Computed values

compound  space group  case  functional  remark  result  measured
wurtzite InN  P63mc  +3% biaxial strain in the (0001) plane  r2SCAN meta-GGA  -  lowest optical phonon frequency at Γ (imaginary shown as negative) 93.19 cm-1  -
MoTa$_{3}$Co$_{8}$  P3m1, #156  -  EAM (force field)  without LO-TO splitting  maximum zone-center phonon frequency (no LO-TO splitting) 408 cm-1  -
Hg$_{2}$SeTe  P$\bar{4}$m2, #115  constrained to the Cd$_{2}$SeTe lattice  Stillinger-Weber (force field)  without LO-TO splitting  maximum zone-center phonon frequency (no LO-TO splitting) 206 cm-1  -
In$_{2}$GaAs$_{2}$Sb  Cm, #8  +1.6% biaxial strain parallel to (100)  DFT (PBE)  -  calculated band-gap energy 0.00 eV  -
Fe$_{2}$NiNO  I4mm, #107  (100)-plane biaxial strain: -2.4%, cell clamped out of plane  DFT (PBE)  -  net magnetization 1.32 μB per atom  -
Ti$_{2}$NbTa$_{2}$C$_{5}$  R3m, #160  -1.5% [0001] uniaxial strain  PET-OMAD-S (machine-learned potential)  -  average volume per atom 10.5 Å³/atom  -
half-Heusler TiPtGe  F$\bar{4}$3m, #216  +1.6% biaxial strain parallel to (001)  WC  -  orientationally averaged effective hole mass (harmonic average) 0.637 m0  -
CrSnTe3  R-3  -  r²SCANh  -  net magnetization 0.60 μB per atom  -
Mo$_{2}$P  I4$_{1}$/amd, #141  -  PET-OMat-S (machine-learned potential)  -  lowest optical phonon frequency at Γ (imaginary shown as negative) -108.7 cm-1  -
VSe$_{2}$  P$\bar{3}$m1, #164  -  DFT-LDA  not the ground state  density of states within about 0.2 eV of the Fermi energy 0.750 states/eV per atom; mean magnitude of the group velocity on the Fermi surface 3.268 10⁵ m/s; maximum site-projected spin moment 0.000 μ_B; near-E$_{F}$ spin polarization 1.74 %  -
MnVP$_{2}$  Pmn2$_{1}$, #31  -3% [100] uniaxial strain  AM05  -  calculated band-gap energy 0.00 eV  -
Cd$_{3}$SeTe$_{2}$  I$\bar{4}$m2, #119  -1.6% biaxial strain parallel to (001)  MACE-MPA-0 (machine-learned potential)  -  strain-induced change in total energy 1.926 meV atom⁻¹; mean in-plane stress σ$_{∥}$ (positive = tensile) -0.568 GPa  -
HfZrSnS$_{6}$  P3m1, #156  +2.25% biaxial strain parallel to (0001)  PBE+D3(BJ)  -  a 3.714 angstrom; length of lattice vector c 17.07 angstrom; calculated density 4.729 g/cm^3; average nearest-neighbour interatomic distance 2.576 angstrom; shortest bond length from Hf to its first coordination sphere 2.561 angstrom; longest Hf–neighbour distance in the first coordination sphere 2.561 angstrom  -
CaF2  Fm-3m  -  PET-MAD-S 1.6+D3(BJ) (machine-learned potential)  -  bulk modulus B 88 GPa  bulk modulus = 86.4 GPa (fluorite)
PdNi  R-3m  -1% biaxial strain in the (0001) plane  DFT (PBEsol)  -  net magnetization 0.53 μB per atom  -
In$_{4}$GaAlSb$_{6}$  P3m1, #156  -  PET-OMAD-S (machine-learned potential)  -  ΔH$_{f}$ -0.07 eV/atom  -
GeSiO4  C2  -0.5% uniaxial strain along [001]  HSE06@PBE  -  calculated band-gap energy 6.03 eV  -
BiVTe$_{4}$  P2/m, #10  -  DFT (PBEsol)  -  shortest bond length from Te to its first coordination sphere 2.657 angstrom; longest Te–neighbour distance in the first coordination sphere 2.704 angstrom  -
Pt$_{2}$MnGa  Fm$\bar{3}$m, #225  -  PET-OMat-S (machine-learned potential)  -  average volume per atom 15.0 Å³/atom  -
YbMg2Sb2  P-3m1  -  DFT (PBEsol)  4f levels left out  polycrystalline shear modulus in the Voigt-Reuss-Hill approximation 29.58 GPa; Hill Young's modulus E$_{H}$ 72.66 GPa; elastic stiffness coefficient c$_{11}$ 86.77 GPa; elastic stiffness coefficient c$_{12}$ 30.13 GPa; elastic stiffness coefficient c$_{13}$ 24.30 GPa  -
InAlN2  P3m1  +1% biaxial strain in the (11-20) plane  PET-OMat-S (machine-learned potential)  -  strain-induced change in total energy 2.523 meV atom⁻¹; mean in-plane stress σ$_{∥}$ (positive = tensile) 3.033 GPa  -
CsGeFI$_{2}$  P4/mmm, #123  -  PET-MAD-S 1.6 (machine-learned potential)  -  bulk modulus B 27 GPa  -
SiGe$_{5}$N$_{8}$  R$\bar{3}$m, #166  +6.75% shear deformation between [11$\bar{2}$0] and [1$\bar{1}$00]  HSE06@PBE  -  calculated band-gap energy 2.69 eV  -
BiSbTe$_{3}$  -  two-dimensional structure  SCAN  -  E$_{vac}$ − E$_{VBM}$ 5.15 eV  -
BiSbSe$_{3}$  P2/m, #10  -  PBE+D3(BJ)  -  calculated density 6.939 g/cm^3; average nearest-neighbour interatomic distance 2.851 angstrom  -
Rb$_{2}$NaYF$_{6}$  Fm$\bar{3}$m, #225  constrained to the Cs$_{2}$NaYF$_{6}$ lattice  HSE06@PBE  -  calculated band-gap energy 8.34 eV  -
YbMg$_{2}$SbBi  P3m1, #156  -2.25% axial strain along [0001] at fixed cross-section  SevenNet-l3i5 (machine-learned potential)  without LO-TO splitting  maximum zone-center phonon frequency (no LO-TO splitting) 214 cm-1  -
rutile SnO2  P42/mnm  -  DFT (PBEsol)  -  calculated density 6.829 g/cm^3; average nearest-neighbour interatomic distance 2.067 angstrom; a 4.773 angstrom; length of lattice vector c 3.217 angstrom; Sn-site bond length averaged over the 6 nearest neighbours 2.071 angstrom  density = 6.99 g/cm³ (cassiterite, pure material), a = 4.737, c = 3.186 Å (powder, Guinier X-ray diffraction)
GaAs  P6$_{3}$/mmc, #194  -  PET-OMat-S (machine-learned potential)  -  bulk modulus B 74 GPa  GaAs (F-43m): bulk modulus = 75.5 GPa (300 K, adiabatic)
ideal beta-cristobalite GeO2  Fd-3m  -  PET-MAD-S 1.6 (machine-learned potential)  -  average volume per atom 20.6 Å³/atom  GeO2 (P42/mnm): volume = 9.26 Å³/atom (diffraction)
rock-salt YSb  Fm$\bar{3}$m, #225  -  PW91  without LO-TO splitting  maximum zone-center phonon frequency (no LO-TO splitting) 159 cm-1  -
Sc2Ru3Cu3C2  P-4m2  -  revPBE  -  average volume per atom 13.3 Å³/atom  -